Simulation summary

r2SCAN+rVV10 gives Cd3AsI3 [Pnma] a magnetic moment of 0.00 μB per atom. r2SCAN gives In2Co [Fm-3m, No. 225] a magnetic moment of 0.00 μB per atom. r2SCAN+rVV10 predicts that rock-salt BaPo has a magnetic moment of 0.00 μB per atom. As measured, SnMnPd2 (Fm-3m) has a saturation moment per atom of 1.058 μB (saturation magnetisation). r2SCAN predicts that Heusler SnMnPd2 has a magnetic moment of 1.09 μB per atom.